## tetragonal ScCoC2 in P4/nmm, #129
r²SCAN, from the Fermi surface results
⟨ωp⟩: 2.81 eV

## tetragonal Zn2GeSiAs4 in I-4, #82
r²SCAN+rVV10 results
ρ: 5.07 g/cm^3
decomposition energy ΔEd (compound minus competing phases): 0 meV per atom
atomization energy per atom: 3.30 eV/atom

## rhombohedral Pb2ZrTiO6 (PZT 50/50) in R3, #146
r2SCAN meta-GGA results
ρ: 7.98 g/cm^3
decomposition energy ΔEd (compound minus competing phases): 31 meV per atom
atomization energy per atom: 5.92 eV/atom

## monoclinic HI3O8 in P2_1/c, #14
r²SCAN+D4 results
E_form: -0.38 eV/atom
expt.: formation enthalpy -385.8 kJ/mol, or -0.3332 eV/atom (298 K)

## rhombohedral MgGa2Se2S2 in R-3m, #166
HSE06 hybrid DFT results
calculated direct gap Eg^dir: 1.03 eV

## monoclinic Pb2SnF6 in P2_1/c, #14
r²SCAN+rVV10 results
average volume per atom: 16.5 Å3/atom

## LaFe4P12 in Im-3
r²SCAN, Reuss's bound at 300 K results
r2SCAN Reuss-averaged bulk modulus at 300 K: 156.5 GPa
expt.: bulk modulus 150 GPa (powder, high-pressure synchrotron XRD)

## trigonal CuTe2 (copper ditelluride) in P-3m1, #164
r²SCAN+rVV10 results
average volume per atom: 23.2 Å3/atom

## RhCuGaAl in Cmme
r2SCAN meta-GGA results
magnetic moment: 0.00 Bohr magnetons per atom

## monoclinic Mg4BeSi10O25 in Cc, #9
r2SCAN meta-GGA results
calculated direct gap Eg^dir: 5.74 eV

## tetragonal NaGe (sodium germanide) in P4/mmm, #123
r2SCAN meta-GGA results
ratio of the two largest principal plasma energies (smaller/larger): 1

## tetragonal Ti2Cu in I4/mmm, #139
r2SCAN meta-GGA results
magnetic moment: 0.00 Bohr magnetons per atom

## cubic YRhH3 in Pm-3m, #221
DFT (PBE) results
calculated band gap: 0.00 eV

## tetragonal TaRuZn in I4mm, #107
a learned potential, which relaxed it where DFT didn't results
MLIP equilibrium volume V0: 15.04 Å3/atom
E_form (relaxed and evaluated with an ML potential): -0.179 eV/atom
MLIP E_hull (MLIP-relaxed structure): 153 meV per atom

## tetragonal Sr2La2Sb3 in I-4, #82
r2SCAN meta-GGA results
E_form: -1.32 eV/atom

## trigonal LaGaTeO6 in P312, #149
a calculation of effective masses (r²SCAN on HSE06's structure, without spin-orbit coupling) results
average effective mass of holes: 3.62 m₀
electron DOS mass: 0.59 m₀
electron effective mass in the lightest direction: 0.60 m₀
electron effective mass in the heaviest direction: 0.64 m₀
interband spacing to the next-higher band at the electron band edge: 1.41 eV
valence-band DOS effective mass: 10.56 m₀

## anti-Ruddlesden-Popper Ca4Sb2O in I4/mmm
an optimally tuned hybrid (PBE-based) results
tuned short-range Fock exchange fraction α: 33.9 %
Wannier function spread (tuning orbital): 3.69 Å²

## orthorhombic Sr2SiS3F2 in Pnma, #62
r2SCAN meta-GGA results
ρ: 3.56 g/cm^3
decomposition energy ΔEd (compound minus competing phases): -24 meV per atom
atomization energy per atom: 4.93 eV/atom

## orthorhombic LaGeBi in Cmcm, #63
r²SCAN+rVV10 results
average volume per atom: 28.3 Å3/atom

## rhombohedral Cs3(PF6)2I in R-3c, #167
r²SCAN+rVV10 results
E_form: -2.93 eV/atom

## monoclinic Hg2NbCl7 in Cc, #9, temperature: 300, bands: hse06, carriers: holes, doping: 19
AMSET (r²SCAN's bands fitted to HSE06's, with spin-orbit coupling) results
fraction of hole scattering due to polar phonons in the pure crystal at 300 K: 90 %
intrinsic hole–polar-phonon scattering rate at 300 K: 581.5 per ps
AMSET thermopower at 300 K for 10¹⁹ cm⁻³ hole doping: 472 μV/K

## tetragonal Na2MgP in P4/nmm, #129
r²SCAN+rVV10 results
plasma energy (minimum over polarisation directions): 0.52 eV
solar absorptance αs (flat surface): 66 %
−ε′/ε″ (633 nm): 0.00
reflectance (633 nm): 26 %
luminous transmittance in daylight (10 nm film): 48 %
reflectance difference between polarizations at 633 nm: 33 points

## Na16PdO7 in Fm-3m, gap: G0W0
the Bethe-Salpeter equation (on r²SCAN's bands, from G0W0's gap) results
calculated lowest dipole-allowed excitonic transition energy (using the G_0W_0 gap): 2.33 eV

## orthorhombic CaCu3Zn2 in Amm2, #38
r2SCAN meta-GGA results
ρ: 6.41 g/cm^3
decomposition energy ΔEd (compound minus competing phases): 6 meV per atom
atomization energy per atom: 2.98 eV/atom
total DOS at the Fermi energy: 0.38 per eV per atom

## hexagonal LiNiSb in P6_3/mmc, #194, wavelength: 633, thickness: 10
PBEsol, for the best-conducting or the mean polarisation results
lowest plasmon energy for the electric field along the most conductive direction or averaged over directions: 14.93 eV

## Zn2F5 in Immm
r²SCAN+rVV10 results
width of the transparency window above the lowest plasmon: 0.48 eV
width of the energy window where the principal components of Re ε differ in sign: 0.00 eV
CIELAB chroma C*ab: 53
L*: 60
a*: 4
b*: 53

## monoclinic La2Y2OsI4 in C2/c, #15
r2SCAN meta-GGA results
E_form: -1.18 eV/atom

## orthorhombic Ba2GeS4 in Pnma, #62
HSE06 hybrid DFT results
calculated direct gap Eg^dir: 3.37 eV

## orthorhombic LuPt in Pnma, #62
r²SCAN, for the best-conducting or the mean polarisation results
remark: above a zero of ε1 at 2.18 eV that is too damped to count
lowest plasmon energy for the electric field along the most conductive direction or averaged over directions: 13.75 eV

## rhombohedral ZnAl2S4 (zinc thioaluminate) in R3m, #160
r²SCAN+rVV10 results
average volume per atom: 19.4 Å3/atom
expt.: ZnAl2S4 (Fd-3m): volume 17.88 Å³/atom (diffraction)

## ThRu2SiC in Cmcm
DFT (PBEsol) results
E_form: -0.63 eV/atom

## La2Pt2I in P-6m2
r²SCANh results
largest local moment: 0.20 μB
Js: 0.10 T